DFT results

crystal & space group & system & experiment & functional & remark & result \\
\hline
rhombohedral AsLa2Te & R-3m & (11-20) biaxial strain, ε = +0.5% & - & HSE & without LO-TO splitting & top optical phonon 174 cm-1 \\
cubic Ge2MgSr3 & Pn-3m & - & - & PET-OMAD-S (machine-learned potential) & - & highest zone-centre vibration of the computed cell 155.1 cm⁻¹ \\
orthorhombic BrCl3Cs2I2Pb2 & Amm2 & - & - & HSE & doubtful: it includes the strain energy of another functional's geometry & energy of mixing from Cs2Pb2Cl5Br and Cs2Pb2I5Br in the Amm2 structure 6.690 meV/atom \\
orthorhombic P5Ta3 & Cmcm & - & - & TM & - & volume 17.7 Å³/atom \\
orthorhombic CaSe3Sn2 & Immm & shear strain of +1.5% between the [001] and [010] directions & - & DD-RSH-CAM & - & theoretical band gap 0.65 eV \\
rhombohedral AsBrSr2 & R-3m & (0001) biaxial strain, ε = +3.6% & - & r²SCAN & - & lattice constant a 4.716 Å; lattice constant c 21.53 Å; density 3.964 g/cm³; mean distance to the nearest neighbour 3.195 Å; shortest distance from Sr to its first shell of neighbours 3.121 Å; longest distance from Sr to its first shell of neighbours 3.417 Å \\
cubic MnPb4 & Im-3m & - & - & HSE & - & volume 30.5 Å³/atom \\
tetragonal barium aluminum sulfide (BaAl2S4) & I422 & - & BaAl2S4 (cubic, Pa-3): band gap 4.1 eV & GW (G₀W₀@HSE06) & - & theoretical smallest direct gap 5.476 eV \\
monoclinic HfS4Ti & C2/c & - & - & r²SCAN+rVV10 & - & energy of formation -1.73 eV/atom \\
orthorhombic Ag2CaNi2Si4Sr & C222 & - & - & r²SCAN & - & density 5.399 g/cm³; mean distance to the nearest neighbour 2.586 Å; lattice constant a 5.943 Å; lattice constant b 9.934 Å; lattice constant c 5.972 Å; mean distance from the Ni site to its 4 nearest neighbours 2.465 Å \\
B3AlP3As & Amm2 & - & - & r²SCAN & - & longest distance from As to its first shell of neighbours 2.267 Å \\
rhombohedral F6MoRb & R-3 & - & - & PET-OMat-S (machine-learned potential) & - & elastic constant C44 4.67 GPa; Poisson's ratio (Hill average) 0.300; longitudinal speed of sound in a polycrystal 2.559 km/s; transverse speed of sound in a polycrystal 1.369 km/s; elastic Debye temperature 175.1 K \\
monoclinic AsPTa2 & Cm & - & - & GGA-PBEsol & - & energy of formation -0.82 eV/atom \\
ScFeO3 & Amm2 & on the lattice of TiFeO3 & unstrained ScFeO3 (R3c): ordered moment 3.71 μB (for Fe, 5 K, neutron powder diffraction) & optB88-vdW & - & density of states within about 0.2 eV of the Fermi level 0.454 states/eV per atom; spin polarisation near the Fermi level -66.42 %; largest spin moment on one atom 3.219 μB \\
SnS2 & Fd-3m & -3.6% uniaxial strain along [001], other dimensions held & - & HSE & - & lowest optical phonon at the zone centre (negative if imaginary) 61.01 cm⁻¹ \\
orthorhombic RuSi2Zr2 & Immm & - & - & r²SCAN & - & density 6.747 g/cm³; mean distance to the nearest neighbour 2.561 Å; lattice constant a 3.834 Å; lattice constant b 5.283 Å; lattice constant c 8.255 Å; mean distance from the Ru site to its 4 nearest neighbours 2.394 Å \\